Simulation summary

We ran DFT (PBEsol) on CaAl₂Te₄ (space group No. 125) (remark: without LO-TO splitting) and found that its top optical phonon is 363 cm⁻¹.

When ilmenite-type MgGeO₃ is calculated with TM, the volume is 10 Å³ per atom. As measured, MgGeO3 (R-3) has a volume of 9.67 Å³/atom (diffraction).